How well do first-principles methods describe Ba4YCu3O9 (Pm-3n)?

Volume
- calculated, r²SCAN: 15.44 Å³/atom
- experiment: 15.44 Å³/atom (diffraction)